anti-ThCr2Si2-type BiCe2O2(102) surface (I4/mmm, No. 139); r2SCAN+rVV10; electron work function 3.29 eV
Ba4Cu2O9Sc2 (Fmmm, No. 69); DFT (r2SCAN); ρ 5.56 g/cm3; energy above the lowest-energy combination of other phases 8 meV atom⁻¹; cohesive energy (E_coh) 5.62 eV per atom
OZnZr3 (Cmcm, No. 63); DFT (r2SCAN); volume per atom 16.9 Å^3/atom
Tl2ZrTe3 (P21/m); DFT (r2SCAN); net magnetization 0.00 μB/atom
HfK2O3 (P6_3/mcm, No. 193); r2SCAN+rVV10; K0 90 GPa
Lu8Y7FeO16(O2)8 (Cm); DFT (r2SCAN) (remark: the magnetic order is undecided); maximum local moment m_max 3.89 μ_B; Js 0.10 T; energy gain of the FM state over the most stable alternative spin configuration 0.0 meV per magnetic atom
AuSbTe (C2/m, No. 12); r2SCAN+rVV10; volume per atom 29.5 Å^3/atom
LiLaSb (P4/nmm); r2SCAN+rVV10; volume per atom 26.0 Å^3/atom
Ca3NTl(211) surface (Pm-3m, No. 221); DFT (r2SCAN); electron work function 2.35 eV
Hf4InN3(10-10) surface (P6_3/mmc, No. 194); DFT-LDA; electron work function 3.59 eV
cubic indium(III) oxide, treated as non-magnetic; r2SCAN+rVV10; ρ 7.10 g/cm3; cohesive energy (E_coh) 4.68 eV per atom [measured: In2O3 (Ia-3): cohesive energy = 4.46 eV per atom (heats of formation); In2O3 (cubic, Ia-3): density = 7.18 g/cm³ (298 K)]
Al2Ba3P4 (Pnma, No. 62); the study of doping limits (r2SCAN+rVV10, against HSE06's band edges); depth of the n-type pinning level below the bottom of the conduction band 0.00 eV; p-type pinning level E_pin − E_VBM 0.12 eV
SrAl2SiO3N2 (P212121); PBEsol, at the ground state's structure; Ce(III) 5d level depth below EC (est.) 0.34 eV
Ga7MoO28Si8(010) surface (P1, No. 1); DFT (r2SCAN); E_surf 1.14 J m-2
Hf3MgPt2 (Fd-3m, No. 227); DFT (r2SCAN); formation energy per atom -0.76 eV per atom
CoCuSc2Sn2 (P3m1, No. 156); DFT (r2SCAN); volume per atom 18.9 Å^3/atom
Ag24P23RuS24 (Cm, No. 8); DFT (r2SCAN); formation energy per atom -0.14 eV per atom
CdCsLaSe3 (Cmcm, No. 63); hybrid DFT (HSE06); net magnetization 0.00 μB/atom
CaCoSi4O10 (P4/ncc); r2SCAN+U (remark: the magnetic order is undecided); net magnetization 0.19 μB/atom
KTO (Pm-3m, No. 221); DFT-LDA; ρ 7.21 g/cm3; energy above the lowest-energy combination of other phases -90 meV atom⁻¹ [measured: density = 7.022 g/cm³ (cubic perovskite, calculated from crystal structure)]
Li2Mg3Si2 (R3m, No. 160); r2SCAN+rVV10; volume per atom 18.1 Å^3/atom
hexagonal chromium disilicide; DFT (r2SCAN); ρ 5.17 g/cm3; energy above the lowest-energy combination of other phases 21 meV atom⁻¹; cohesive energy (E_coh) 4.52 eV per atom [measured: density = 4.9 g/cm³]
Co7Ni5 (Pmm2, No. 25); DFT (r2SCAN); K0 218 GPa
AcAlSr(10-13) surface (P6_3/mmc, No. 194); DFT (r2SCAN); E_surf 0.73 J m-2
N5Sc6(131) surface (C2/m, No. 12); DFT-LDA; electron work function 3.00 eV
NbSe4(110) surface (P4/mcc, No. 124); DFT (r2SCAN) (remark: on (110), next to Se); Ea(H2(g) dissociative adsorption, r2SCAN) 0.895 eV; DFT-r2SCAN energy of side-by-side H2 dissociation products 0.25 eV; ETS for H2 dissociation in r2SCAN 0.89 eV
ScPtGe (Pnma); r2SCAN+rVV10; shear modulus μ 56 GPa; elastic modulus (E) 149 GPa
AlF6LiMg (P321, No. 150), gap: HSE06, wavelength: 589, thickness: 500; an independent-particle absorption spectrum (r2SCAN, shifted to HSE06's gap); theoretical blueshift of the optical absorption onset from the electronic band gap 0.09 eV; 589 nm refractive index 1.38; birefringence Δn at 589 nm 0.006
Sb2SrZn2 (P-3m1, No. 164); r2SCAN+rVV10; K0 50 GPa
MgZnGe (P4/nmm); DFT (r2SCAN); volume per atom 17.9 Å^3/atom
La2NbO8Ta (I-4m2, No. 119), treated as non-magnetic; hybrid DFT (HSE06); volume per atom 16.5 Å^3/atom
ordered Mg0.5Cd0.5Ag (Fm-3m, No. 225); DFT (r2SCAN); volume per atom 18.3 Å^3/atom [measured: volume = 18.29 Å³/atom (diffraction)]